Calculated properties

Q: What does TASK give for CuAl₂PSe₂ [#119]?
A: The electron effective mass m* is 0.54 mₑ.

Q: What does LDA give for CBr4 [I-42m]?
A: The electron effective mass m* is 0.92 mₑ.

Q: What does WC give for Pb₂HgS₂Te [#8]?
A: The electron effective mass m* is 0.25 mₑ.

Task: estimate the r²SCAN result for Al2PSb [I-42d] (-1.6% uniaxial strain along [100]).
Answer: electron effective mass m* 0.35 mₑ

Task: estimate the r²SCAN result for KSrAs [#129] (with the lattice vectors of KSrSb).
Answer: electron effective mass m* 0.22 mₑ

Q: What does LDA give for In5Ga2ScN8 [P3m1]?
A: The electron effective mass m* is 0.10 mₑ.

Q: What does revTPSS give for Ba₂AgSbO₆ [#87] ([001] axis strained uniaxially by -2.4%)?
A: The electron effective mass m* is 2.29 mₑ.

Q: What does r2SCAN+D3(BJ) give for ZrPtS₄ [#10] ([001] axis strained uniaxially by -0.5%)?
A: The electron effective mass m* is 0.45 mₑ.

Q: What does r2SCAN+D3(BJ) give for molybdenum diselenide [#187]?
A: The electron effective mass m* is 0.61 mₑ.
When MoSe2 (1H monolayer, P63/mmc) is measured, the electron mass is 0.8 m_e (monolayer, temperature dependence of Shubnikov-de Haas oscillation amplitude).

Q: What does r²SCAN give for CaInAlSe4 [I-4] (+2% biaxial strain in the (100) plane)?
A: The electron effective mass m* is 0.33 mₑ.

Q: What does SCAN give for a 2D slab of InGa₂TeSe₂ (εyy = +3%, other strain components zero, y in-plane and ⊥ shortest lattice vector)?
A: The electron effective mass m* is 0.16 mₑ.

Q: What does LDA give for C₄Cl₄S₃ [#2]?
A: The electron effective mass m* is 1.17 mₑ.